First-principles data

Pb<sub>3</sub>Si<sub>2</sub>C (I-4m2); PBE; lowest optical-branch frequency at the BZ center (negative for an imaginary mode): 38.94 1/cm
cesium strontium bromide (Pnma); PBEsol; atomic volume: 39.6 Å3/atom
HfZrVS<sub>6</sub> (P3m1), fixed HfZrVSe<sub>6</sub> cell; PBEsol; average DOS within approximately ±0.2 eV of the Fermi level: 0.366 states/eV per atom; spin polarization around the Fermi energy: 90.55 %; maximum site-projected spin moment: 1.352 Bohr magnetons
rutile titanium dioxide (P4<sub>2</sub>/mnm), -1.2% equibiaxial strain in (100); PBEsol; elastic strain energy: 3.034 meV/atom; avg. in-plane stress (+ = tension): -3.740 GPa
Sc2BiO4I (P4/mmm); MACE-MPA-0 (machine-learned potential); atomic volume: 19.2 Å3/atom
příbramite (copper antimony diselenide), +1.2% equibiaxial strain in (010); PET-MAD-S 1.6 (machine-learned potential); atomic volume: 24.6 Å3/atom
germanium monoxide (Cmc2<sub>1</sub>), P = 2 GPa; HSE06; theoretical minimum direct band gap: 2.978 eV
TiZrSi2 (Pmc21); PBE; enthalpy of formation: -0.82 eV per atom
TaRu<sub>2</sub>Al (P4/mmm); PBE; average DOS within approximately ±0.2 eV of the Fermi level: 0.238 states/eV per atom; mean Fermi speed: 4.499 10⁵ m/s
BaAl<sub>2</sub>ZrO<sub>6</sub> (P4/mmm); rSCAN; electron effective mass m*: 0.65 mₑ
SnGe3SSe3 (Pmm2), -1.5% uniaxial strain along [001]; PBEsol; maximum first-shell bond length around selenium: 3.035 Å
CdSbAlS<sub>4</sub> (I-4), P = 3 GPa; PET-OMat-S (machine-learned potential); atomic volume: 24.1 Å3/atom
chalcopyrite cadmium tin arsenide (I-42d); LAK; theoretical band gap: 0.33 eV [observed: band gap 0.26 eV]
trigonal tellurium (P3<sub>1</sub>21); r²SCAN+D3(BJ) (remark: doubtful: the gap is so narrow that the bands may be inverted); electron effective mass m*: 0.06 mₑ [observed: electron mass 0.08 m_e (density-of-states)]
Sn<sub>3</sub>V<sub>2</sub>O<sub>8</sub>, nanosheet, biaxially strained in plane by +3.6%; PBE; electron affinity: 3.49 eV
Hf<sub>2</sub>ZrTi<sub>2</sub>S<sub>10</sub>, nanosheet; PBEsol; lattice parameter along the a axis: 6.092 Å; b: 17.58 Å; mean nearest-neighbor separation: 2.450 Å; thickness t measured between outermost atomic centres: 2.891 Å; shortest S–X distance (X in the first shell): 2.425 Å; maximum first-shell bond length around sulfur: 2.539 Å
GaAlO<sub>3</sub> (Pm-3m); PBEsol; atomic volume: 9.6 Å3/atom
InNbS<sub>4</sub> (Cmmm); PBE; lattice parameter along the a axis: 8.423 Å; b: 9.008 Å; c-axis length: 3.646 Å; mass per unit volume: 4.033 g/cm^3; mean nearest-neighbor separation: 2.471 Å; shortest In–X distance (X in the first shell): 2.525 Å
Cd<sub>2</sub>SSe (P3m1), -1.2% equibiaxial strain in (0001); PBE+D3(BJ); atomic volume: 26.4 Å3/atom
Pb2SnTiO6 (P4/mmm), at 3 GPa; LDA; atomic volume: 12.4 Å3/atom
Pt<sub>3</sub>NiSi<sub>4</sub> (Pm); PBEsol; average DOS within approximately ±0.2 eV of the Fermi level: 0.265 states/eV per atom
Si<sub>4</sub>GeSn<sub>3</sub> (Cmm2); PBEsol; atomic volume: 25.3 Å3/atom
AlCu (Pmmn); PET-MAD-S 1.6 (machine-learned potential); atomic volume: 13.3 Å3/atom [observed: AlCu (C2/m): volume 14.03 Å³/atom (diffraction)]
TlGaPAs (Pmm2), +0.75% biaxial strain in the (001) plane; PBEsol (remark: without LO-TO splitting); top zone-centre optical mode: 306 1/cm
YGaN2 (P3m1); PBEsol (remark: doubtful); harmonic average of the effective mass of holes over crystal directions: 2.639 mₑ
rorisite (CaFCl) (P4/nmm), +3.6% biaxial strain in the (100) plane; GW (G0W0@PBE); theoretical band gap: 8.33 eV
CuAu-ordered InGaSb<sub>2</sub>; PW91 (remark: without LO-TO splitting); top zone-centre optical mode: 191 1/cm
Pb<sub>3</sub>P<sub>2</sub>As<sub>4</sub>Br<sub>4</sub> (P3m1), fixed Pb<sub>3</sub>P<sub>2</sub>As<sub>4</sub>I<sub>4</sub> cell; LDA; theoretical band gap: 0.00 eV
CuSi<sub>3</sub> (P-6m2); PBE; lowest optical-branch frequency at the BZ center (negative for an imaginary mode): -94.10 1/cm
Zr4S7Se (Pm); PBE; harmonic average of the effective mass of holes over crystal directions: 0.334 mₑ
tungsten diselenide, nanosheet; PBE0@PBE; electron affinity: 2.97 eV
B1 scandium nitride; rev-vdW-DF2; B<sub>0</sub>: 205 GPa [observed: bulk modulus 221 GPa (powder, synchrotron XRD in a diamond anvil cell to 53.9 GPa)]